Within DFT (PBEsol), AuBiTe in C2/c, no. 15 (remark: doubtful: it relaxed to a cell whose proportions differ from the given one's by over 8%) is found to have an energy of formation of -0.12 eV/atom. Within DFT (PBEsol), Ge3Ni5Pd in Amm2, no. 38 is found to have a lattice constant a of 3.009 Å, a lattice constant b of 11.26 Å, a lattice constant c of 6.460 Å, a density of 9.377 g/cm³ and a mean distance to the nearest neighbour of 2.346 Å. URhSb in F-43m was studied in BEEF-vdW, where its net moment equals 0.67 μB/atom. Within DFT (PBEsol), orthorhombic BeN2Si is found to have a static permittivity of 8.7. 1T-TiS2 in P-3m1 (+1.5% shear strain between [1-100] and [11-20]) was studied in GFN1-xTB (tight binding), where its density of states within about 0.2 eV of the Fermi level equals 1.665 states/eV per atom, its mean Fermi velocity equals 0.513 10⁵ m/s, its energy relative to the unstrained cell equals 0.550 meV/atom and its shear stress equals 0.669 GPa. Within DFT (r2SCAN), Bi2O5Pb in Cmc2_1, no. 36 is found to have a hole mass (harmonic mean over directions) of 2.043 m_e and a median energy of the optical transitions of 6.066 eV. In the lab, NaNbO2 (P63/mmc) shows a volume of 11.01 Å³/atom (diffraction). Within hybrid DFT (HSE06), NaNbO2 in P-6m2, no. 187 is found to have a volume of 11.0 Å³/atom. Within SCAN, MgIrSn2 in Cmcm is found to have a density of states within about 0.2 eV of the Fermi level of 0.257 states/eV per atom. GeHfRu in Pnma, no. 62 was studied in DFT (PBEsol), where its energy of formation equals -0.73 eV/atom. Within DFT (PBEsol), Co3Pu in R-3m, no. 166 (ε_biax = +0.5% in the (0001) plane) (remark: doubtful) is found to have a volume of 13.4 Å³/atom. CoPtNi2Ag4 in I4mm was studied in DFT (PBEsol), where its volume equals 14.1 Å³/atom. Within DFT (r2SCAN), CoIr2Zr4 in R-3m, no. 166 (ε_biax = +1% in the (0001) plane) is found to have a density of states within about 0.2 eV of the Fermi level of 0.517 states/eV per atom, a spin polarisation near the Fermi level of 29.61 % and a largest spin moment on one atom of 1.516 μB. Within hybrid DFT (HSE06), ordered Sn0.5Ge0.5O2 in Cm, no. 8 is found to have a computed smallest direct gap of 3.237 eV. Within DFT (r2SCAN), MgO3Ti in R-3c, no. 167 (remark: doubtful) is found to have a mean electron mass of 1.00 m_e. CsMg4SbAs2 in P4/mmm was studied in DFT (LDA), where its lowest optical phonon at the zone centre (negative if imaginary) equals 44.40 cm⁻¹. MgAuB4 in P6/mmm was studied in mBEEF, where its volume equals 9.7 Å³/atom. Cs2La2Se3Te in P3m1, no. 156 was studied in DFT (r2SCAN) (remark: without LO-TO splitting), where its top optical phonon equals 180 cm-1. As measured, unstrained MoP2 (orthorhombic Cmc21) has a band gap of 0 eV (metallic, no gap). Within hybrid DFT (HSE06), MoP2 in Cmc2_1, no. 36 (ε_biax = +1.6% in the (001) plane, all other strains zero) is found to have a computed band gap of 0.00 eV. Cl5Hf2O in I4/mmm, no. 139 (ε_biax = +2% in the (001) plane, all other strains zero) was studied in hybrid DFT (HSE06), where its density of states within about 0.2 eV of the Fermi level equals 0.268 states/eV per atom. PSc in P6_3/mmc, no. 194 (NiAs-type input structure) was studied in DFT (r2SCAN), where its density of states within about 0.2 eV of the Fermi level equals 0.120 states/eV per atom. Al3BInP5 in Cm, no. 8 was studied in SCAN, where its hole mass (harmonic mean over directions) equals 0.342 m_e. A sheet of Ga2Si2P3Br3 was studied in N12-SX (remark: doubtful), where its electron affinity equals 3.39 eV. Within PBEsol+DMFT, Fe6Ge4HfSi2 in P6/mmm, no. 191 is found to have a largest lasting moment of a d shell in the paramagnet of 0.904 μB, a largest instantaneous moment of a d shell of 1.884 μB and a mass enhancement of the quasiparticles of 2.189. Measurements on SrSnP2O8 (C2/c) find a density of 4.146 g/cm³ (single crystal, 298 K, X-ray density, single-crystal X-ray diffraction). SrSnP2O8 in C2/m was studied in hybrid DFT (HSE06), where its lattice constant a equals 8.159 Å, its lattice constant b equals 5.250 Å, its lattice constant c equals 7.565 Å, its density equals 4.066 g/cm³, its mean distance to the nearest neighbour equals 1.651 Å and its β of the conventional cell equals 92.74 °. Within SCAN, F2OTh in Pmmn, no. 59 is found to have a hole mass (harmonic mean over directions) of 1.032 m_e. Within rMGGAC, C5H3BrN2Te2 in P1, no. 1 (at a pressure of 4 GPa) is found to have a computed smallest direct gap of 1.670 eV. NbRhV4 in F-43m, no. 216 (-3% [001] uniaxial strain) was studied in hybrid DFT (HSE06), where its computed band gap equals 0.00 eV. Within DFT (r2SCAN), O30Ti7W6 in P3, no. 143 is found to have a density of states within about 0.4 eV of the Fermi level of 0.268 states/eV per atom. MnO8Re2 in P-3m1, no. 164 (ε_biax = +1.5% in the (0001) plane, all other strains zero) was studied in hybrid DFT (HSE06) (remark: not the ground state), where its largest spin moment on one atom equals 4.391 μB. Ga4SeSi2Te in I-4, no. 82 was studied in hybrid DFT (HSE06), where its computed smallest direct gap equals 1.429 eV. Within DFT (PBEsol), I6In2KY in R3, no. 146 is found to have a hole mass (harmonic mean over directions) of 0.761 m_e. ReV in P2_1/m, no. 11 (strained +3% in shear between [010] and [100]) was studied in hybrid DFT (HSE06), where its computed band gap equals 0.00 eV.